antiperovskite Cr3PtN by DFT (PBEsol) => highest magnetic moment on any atom 1.30 μ_B, saturation magnetization 0.19 T, magnitude of the spin polarization at the Fermi level 3 %, ferromagnetic stabilization energy relative to the lowest competing magnetic order -39 meV per magnetic atom
Sr2MgReO6 (space group I4/m) by r2SCAN meta-GGA => highest magnetic moment on any atom 0.46 μ_B, saturation magnetization 0.10 T, magnitude of the spin polarization at the Fermi level 100 %, ferromagnetic stabilization energy relative to the lowest competing magnetic order 13 meV per magnetic atom
Zr5ZnGa2 (space group Cmcm, No. 63) by r2SCAN meta-GGA => highest magnetic moment on any atom 0.23 μ_B, saturation magnetization 0.11 T, magnitude of the spin polarization at the Fermi level 4 %, ferromagnetic stabilization energy relative to the lowest competing magnetic order 0.0 meV per magnetic atom
KCoMnF7 (space group Imma) by r²SCAN+U => highest magnetic moment on any atom 2.59 μ_B, saturation magnetization 0.49 T, ferromagnetic stabilization energy relative to the lowest competing magnetic order 4 meV per magnetic atom
FeCrS3 (space group C2/m, No. 12) by r2SCAN meta-GGA => highest magnetic moment on any atom 3.35 μ_B, saturation magnetization 0.00 T, ferromagnetic stabilization energy relative to the lowest competing magnetic order -236 meV per magnetic atom
Ba2Fe2O5 (space group I4/mmm, No. 139) by r²SCAN+rVV10 => highest magnetic moment on any atom 3.68 μ_B, saturation magnetization 0.89 T [expt.: BaFeO2.5 (monoclinic vacancy-ordered perovskite, P21/c): ordered moment = 3.8 μB (for Fe, 300 K, neutron powder diffraction)]
CsKCrI4 (space group P42/mmc, No. 131) by r2SCAN meta-GGA => highest magnetic moment on any atom 3.71 μ_B, saturation magnetization 0.00 T, ferromagnetic stabilization energy relative to the lowest competing magnetic order -2 meV per magnetic atom
CaPbFe2O6 (space group C2/m) by r²SCAN+rVV10 => highest magnetic moment on any atom 3.88 μ_B, saturation magnetization 0.00 T, ferromagnetic stabilization energy relative to the lowest competing magnetic order -22 meV per magnetic atom
Mn2PSe (space group C2, No. 5) by r²SCAN+rVV10 => highest magnetic moment on any atom 3.89 μ_B, saturation magnetization 0.00 T, magnitude of the spin polarization at the Fermi level 0.0 %, ferromagnetic stabilization energy relative to the lowest competing magnetic order -24 meV per magnetic atom
CrSi2B2 (space group Pnnm, No. 58) by DFT (PBE) => highest magnetic moment on any atom 1.07 μ_B, saturation magnetization 0.00 T, magnitude of the spin polarization at the Fermi level 0.0 %, ferromagnetic stabilization energy relative to the lowest competing magnetic order -15 meV per magnetic atom
K2Fe3O6 (space group P-1, No. 2) by r²SCAN+U => highest magnetic moment on any atom 3.95 μ_B, saturation magnetization 0.32 T, ferromagnetic stabilization energy relative to the lowest competing magnetic order -5.9 meV per magnetic atom
Mn3N2 (space group I4/mmm, No. 139) by DFT (PBE) => highest magnetic moment on any atom 2.64 μ_B, saturation magnetization 0.00 T, magnitude of the spin polarization at the Fermi level 0.0 %, ferromagnetic stabilization energy relative to the lowest competing magnetic order -174 meV per magnetic atom [expt.: ordered moment = 3.4 μB (for Mn, 11 K, neutron powder diffraction)]